PBEsol gives orthorhombic barium aluminum oxide (space group Ama2) an ε_s of 11.
PBEsol gives monoclinic Na2Tl3Br5 (space group C2/m) an ε_s of 13.
r²SCAN predicts that tetragonal magnesium selenate (space group I-4) (-0.75% biaxial strain parallel to (001)) has an ε_s of 4.
r²SCAN predicts that BaAu2O4 (space group I41/a) has an ε_s of 10.
r²SCAN gives alpha-elemental boron (space group R-3m) (uniaxial ε_[11-20] = +2.25%, ε_⊥ = 0) an ε_s of 9. In the lab, unstrained B (phase not stated) shows a static permittivity of 12 (approximate).
LDA gives orthorhombic BeZn2S3 (space group Imm2) (at 9 gigapascals) an ε_s of 8.
r2SCAN+D3(BJ)-ATM predicts that FrLuO2 (space group P63/mmc) has an ε_s of 19.
r²SCAN gives monoclinic CsBeBrCl2 (space group Cc) (-2.4% [100] uniaxial strain) an ε_s of 5.
r2SCAN+D3(BJ) gives AgF2H (space group P63/mmc) an ε_s of 9.
r2SCAN+D3(BJ)-ATM predicts that orthorhombic InGaB2N4 (space group Amm2) has an ε_s of 17.
r2SCAN+D3(BJ) predicts that double perovskite MgLa2GeO6 (+3% [11-20] uniaxial strain) has an ε_s of 25.
r²SCAN gives NaAgF4 (space group I4/mcm) an ε_s of 5.
PBEsol gives Rb2Se (space group Fdd2) (on the lattice of Cs2Se) an ε_s of 11.
r2SCAN+D3(BJ) gives monoclinic Ba2LaNbO6 (space group C2/m) (uniaxial ε_[010] = +2%, ε_⊥ = 0) an ε_s of 58. In experiments on unstrained Ba2LaNbO6 (C2/m), the static permittivity is 45 (Hakki-Coleman resonator).
PBEsol predicts that orthorhombic K2Mg3SnP4 (space group C222) has an ε_s of 16.
r²SCAN gives monoclinic HfTiRuPtSb2 (space group Cc) (+1.6% [010] uniaxial strain) (remark: doubtful) an ε_s of 25.